{"formula": "Ti2Co", "sg": "I4/mcm", "xc": "r2SCAN+SOC", "density of states within about 0.4 eV of the Fermi level [states/eV per atom]": 1.179}
{"formula": "Mo3Rh2Pt", "sg": "P4/mmm, no. 123", "xc": "HSE12s", "volume [Å³ per atom]": 14.4}
{"formula": "Fe3Ge", "sg": "Fm-3m, no. 225", "case": "+2.4% axial strain along [111] at fixed cross-section", "xc": "BEEF-vdW", "net magnetic moment [μB per atom]": 1.54, "experiment": "unstrained Fe3Ge (Fm-3m): saturation moment per atom = 1.323 μB (saturation magnetisation)"}
{"formula": "BaMgAlSn2", "sg": "I-4m2, no. 119", "case": "under +2.25% shear between [001] and [100]", "xc": "PET-MAD-S 1.6 (machine-learned potential)", "energy relative to the unstrained cell [meV/atom]": 0.777, "shear stress [GPa]": 0.400}
{"formula": "PtSeTe", "sg": "P-3m1", "xc": "optB88-vdW", "remark": "without LO-TO splitting", "highest zone-center phonon frequency [cm⁻¹]": 199}
{"formula": "BeMg4Se3Te2", "sg": "Imm2, no. 44", "xc": "PBEsol", "bulk modulus [GPa]": 47}
{"formula": "Zr3RuPt2", "sg": "P4/mmm, no. 123", "xc": "r2SCAN", "volume [Å³ per atom]": 18.2}
{"formula": "MgAl2Se4", "sg": "I-42m, no. 121", "case": "(001) plane strained biaxially by +3%, remaining dimensions unchanged", "xc": "PBEsol", "computed band gap [eV]": 1.83}